Computed values

PET-OMat-S (machine-learned potential) gives Mn2FeTe3 (space group R32) (-1.5% biaxial strain in the (0001) plane) a volume of 21 Å³ per atom. Experiment gives Ca (Fm-3m) a volume of 43.34 Å³/atom (diffraction). LDA predicts that calcium metal (space group P6_3/mmc) has a volume of 38 Å³ per atom. PET-OMat-S+D3(BJ) (machine-learned potential) gives InGa4AlN6 (space group R3) a volume of 12 Å³ per atom. In experiments on unstrained Cu2MnSn (Fm-3m), the volume is 14.72 Å³/atom (diffraction). PET-OMat-S (machine-learned potential) predicts that Cu2MnSn (space group Cmcm) (-2.25% biaxial strain in the (100) plane) has a volume of 15 Å³ per atom. PET-OMat-S (machine-learned potential) gives cesium trichlorotitanate(III) (space group P6_3/mmc) a volume of 29 Å³ per atom. PBE+U predicts that RbNa2FeO3 (space group Pnma) has a volume of 16 Å³ per atom. MACE-MPA-0 (machine-learned potential) gives NdLiOS (space group P4/nmm) a volume of 17 Å³ per atom. GGA-PBE predicts that LiPbTiH6 (space group I-4m2) has a volume of 12 Å³ per atom. revPBE gives W2MoSi6 (space group C222) (+2.4% biaxial strain in the (100) plane) a volume of 14 Å³ per atom. SevenNet-l3i5 (machine-learned potential) gives Sr3HfSn2O9 (space group P4/mmm) a volume of 14 Å³ per atom. PBE+D3(BJ) predicts that MoCrS4 (space group P-6m2) has a volume of 16 Å³ per atom. GGA-PBE gives Hf2Mo (space group P-3m1) (at 1 GPa) a volume of 20 Å³ per atom. GGA-PBE gives In3Li5O4 (space group C2/m) a volume of 15 Å³ per atom. MACE-MPA-0+D3(BJ) (machine-learned potential) predicts that ordered Sn0.2Si0.8C (space group I-4m2) has a volume of 11 Å³ per atom. SevenNet-l3i5 (machine-learned potential) gives Sr2BiNbO6 (space group I4/m) a volume of 15 Å³ per atom. In experiments on Bi2STe2 (R-3m), the volume is 32.48 Å³/atom (diffraction). PBE+D3(BJ) gives Bi2STe2 (space group R3m) a volume of 31 Å³ per atom. GGA-PBE predicts that Pd5AgSn2 (space group Pmm2) (at 2.5 GPa) has a volume of 17 Å³ per atom. GGA-PBEsol predicts that Sc3Ga5BAl3N12 (space group P31m) has a volume of 11 Å³ per atom. LDA gives ordered Ta0.5Nb0.5Sb (space group Imm2) a volume of 20 Å³ per atom. PET-MAD-S 1.6 (machine-learned potential) gives ordered HfSi1.5Ge2.5 (space group I-4m2) a volume of 24 Å³ per atom. PET-OMat-S (machine-learned potential) gives Mn3ZnTe4 (space group P-43m) a volume of 32 Å³ per atom. r²SCAN gives ruthenium monosilicide (space group Fm-3m) (at 4.5 GPa) a volume of 14 Å³ per atom. PET-MAD-S 1.6+D3(BJ) (machine-learned potential) predicts that ordered Hg0.25Zn0.75S (space group Pm) (at 6 GPa) has a volume of 19 Å³ per atom. When SiO2 (P3121) is measured, the volume is 12.58 Å³/atom (diffraction). GGA-PBEsol gives silicon(IV) oxide (space group I4/mmm) a volume of 18 Å³ per atom. GGA-PBEsol predicts that NbMoN2 (space group Cm) (-1% biaxial strain in the (001) plane) has a volume of 10 Å³ per atom. Experimentally, unstrained Ta2O5 (Pmmm) has a volume of 12.73 Å³/atom (diffraction). PET-OMAD-S (machine-learned potential) predicts that ditantalum pentoxide (space group Cmmm) (+2% biaxial strain in the (100) plane) has a volume of 14 Å³ per atom. GGA-PBE gives ordered Ta0.25Nb0.75O2 (space group Cmmm) a volume of 12 Å³ per atom. When KCoO2 (P4/nmm) is measured, the volume is 14.36 Å³/atom (diffraction). PET-OMat-S (machine-learned potential) predicts that KCoO2 (space group I-42d) has a volume of 16 Å³ per atom. revPBE gives TaGe (space group F-43m) a volume of 25 Å³ per atom. PET-MAD-S 1.6 (machine-learned potential) gives Ca3P2 (space group P-3m1) a volume of 26 Å³ per atom. In experiments on ZnO (P63mc), the volume is 11.90 Å³/atom (298 K, diffraction). vdW-DF-cx predicts that ZnO (space group P42/mnm) has a volume of 13 Å³ per atom. r²SCAN predicts that HfZr3O8 (space group C222) has a volume of 14 Å³ per atom.